Calculated properties

formula; symmetry; system; functional; result; lab value
Na2TlBi; Fm-3m; -; DFT (r2SCAN); V/N 27.9 Å³ per atom; -
ZnS2; Pa-3; -; DFT (r2SCAN); E_f -0.51 eV/atom; -
YCo2B6; Cmmm; -; DFT (r2SCAN); magnetization M 0.11 μ_B/atom; -
Ta3Os2C3; I4/mmm; no spin; DFT (r2SCAN); E_f -0.40 eV/atom; -
marcasite-type CrSb2; -; -; r2SCAN+rVV10; "density 7.09 g cm⁻³; ΔE vs. competing phases 15 meV per atom; atomization energy per atom 3.20 eV/atom; N(EF) 0.24 per eV per atom"; density 7.25 g/cm³ (loellingite, 80 K)
CsLuBiF7; Imma; -; hybrid DFT (HSE06); computed energy band gap 6.43 eV; -
NaAg2CuF6; Fm-3m; -; DFT (r2SCAN); magnetization M 0.00 μ_B/atom; -
CsNa2BO3; Pmmn; -; DFT (PBE); V/N 21.1 Å³ per atom; -
ScRhTe; Pnma; -; DFT (PBE); E_f -0.84 eV/atom; -
LaNiGeH; Cc; -; DFT (PBE); E_f -0.64 eV/atom; -
γ-Na2Ti3Cl8; -; -; r2SCAN+rVV10; V/N 21.3 Å³ per atom; volume 22.04 Å³/atom (diffraction)
K2PdCl4; P4/mmm; -; DFT (r2SCAN); V/N 29.2 Å³ per atom; volume 28.77 Å³/atom (diffraction)